At the r2SCAN meta-GGA level, Bi2O3 (space group Fd-3m) shows a mean atomic volume of 18.1 Å^3/atom. As measured, Bi2O3 (P-421c) has a volume of 16.91 Å³/atom (diffraction).
At the r2SCAN+U+rVV10 level, Pb2TiO3 (space group P2_1/m) (without spin polarization) shows a mean atomic volume of 16.0 Å^3/atom.
According to r2SCAN meta-GGA, CoFe2GeTe2 (space group R3m) has a mean atomic volume of 20.5 Å^3/atom.
According to r2SCAN meta-GGA, Cr5B2 (space group Cmmm) (without spin polarization) has a mean atomic volume of 9.6 Å^3/atom.
According to r2SCAN+rVV10, CdMoTe2 (space group C2/m) has a mean atomic volume of 30.3 Å^3/atom.
At the r2SCAN+U level, CuFeSc2O6 (space group Pbam) shows a mean atomic volume of 11.0 Å^3/atom.
According to r2SCAN+rVV10, TiSeF8 (space group Immm) has a mean atomic volume of 12.7 Å^3/atom.
At the r2SCAN meta-GGA level, Rh5Sn3 (space group Pbam) shows a mean atomic volume of 16.0 Å^3/atom.
According to r2SCAN meta-GGA, K2O (space group P-62m) has a mean atomic volume of 19.5 Å^3/atom. Experimentally, K2O (Fm-3m) has a volume of 22.22 Å³/atom (diffraction).
According to r2SCAN meta-GGA, Ba2MoN2 (space group Pmmn) has a mean atomic volume of 21.8 Å^3/atom.
According to r2SCAN meta-GGA, RbN2 (space group Immm) has a mean atomic volume of 21.7 Å^3/atom.
At the r2SCAN meta-GGA level, GaSi3 (space group Cmce) shows a mean atomic volume of 20.2 Å^3/atom.